DFT results

formula  space group  system  theory  remark  result  experimental value
C2GeSi  P3m1  -  HSE06  -  computed band gap 0.00 eV  -
Pb  Fm-3m  -  PET-OMAD-S (machine-learned potential)  -  volume 30.1 Å³ per atom  volume 30.32 Å³/atom (diffraction)
GaZnLa  P63/mmc, no. 194  -  PBEsol  without LO-TO splitting  highest zone-center phonon frequency 194 cm⁻¹  -
CuNa2CsO2  I4/mmm, no. 139  -  PBEsol  -  mean electron effective mass 0.53 electron masses  -
δ-SnAu  P63/mmc, no. 194  -  HSE12  -  volume 22.9 Å³ per atom  volume 22.35 Å³/atom (diffraction)
ilmenite-type NiTiO3  -  -  r2SCAN  not the ground state  largest spin moment on one atom 1.656 μB  ordered moment 2.3 μB (for Ni, neutron diffraction)
Ca2RhAgGa  Imm2  on the lattice of Ca2RhCuGa  AM05  -  density of states within about 0.2 eV of the Fermi level 0.473 states/eV per atom  -
PtZr3  Pm-3n, no. 223  -  LDA  doubtful: the average over energy may be far from the value at the Fermi level itself, and can even change the other way  density of states within about 0.2 eV of the Fermi level 1.109 states/eV per atom  -
LaLiTe2  R-3m, no. 166  -  HSE06  -  computed smallest direct gap 2.677 eV  -
Mo3Ta3Sb2  R32, no. 155  -  PBEsol  -  volume 17.0 Å³ per atom  -
Ba2FeWO6  Fm-3m  -  PBEsol  without LO-TO splitting  highest zone-center phonon frequency 747 cm⁻¹  -
CoNiAl5  Cm  -  LDA  -  density of states within about 0.2 eV of the Fermi level 0.517 states/eV per atom  -
SrNiCuZn  R3m  -  r2SCAN  -  resistivity from phonons at 300 K (in the basal plane) 8.605 μΩ cm; resistivity from phonons at 300 K (along c) 48.81 μΩ cm; electron-phonon coupling constant λ 0.255; electrons' mean free path at 300 K 12.32 nm  -
HfTiN2S  I4mm  -  PBEsol  -  bulk modulus 137 GPa  -
InSc3S6  R3, no. 146  -  MACE-MPA-0 (machine-learned potential)  -  lowest optical phonon at the zone centre (negative if imaginary) 81.87 cm⁻¹  -
W2RuPt  I4/mmm  -  SevenNet-l3i5 (machine-learned potential)  -  shear modulus (Hill average) 77.25 GPa; Young's modulus (Hill average) 213.7 GPa; elastic constant C11 341.9 GPa; elastic constant C12 306.0 GPa; elastic constant C13 245.4 GPa; elastic constant C33 477.4 GPa  -
Pb2CGe  R3m, no. 160  -  HSE06  -  density of states within about 0.2 eV of the Fermi level 0.194 states/eV per atom  -
ZnLiRbF6  P312, no. 149  uniaxially strained by +1.5% along [0001]  PBEsol  -  energy relative to the unstrained cell 0.282 meV/atom; uniaxial stress, positive in tension 0.418 GPa  -
Ag2LiSbTe4  I-42m  -  PBEsol  without LO-TO splitting  highest zone-center phonon frequency 298 cm⁻¹  -
BiK2LiCl6  R3, no. 146  -  PBEsol+D3(BJ)  doubtful  formation energy -1.72 eV per atom  -
BaCaIrAgN  Imma  +1% biaxial strain in the (001) plane  PBEsol  -  volume 21.8 Å³ per atom  -
In2Se2S  Cm  -  HSE06+D3(BJ)  -  lowest optical phonon at the zone centre (negative if imaginary) 36.42 cm⁻¹  -
AlGa2BP4  R3m, no. 160  under biaxial strain of -2.25% in the (11-20) plane  r2SCAN  -  strain normal to the (11-20) plane 1.460 %  -
YSO  Cmce, no. 64  cell parameters taken from LaSO  HSE06  -  computed band gap 2.11 eV  -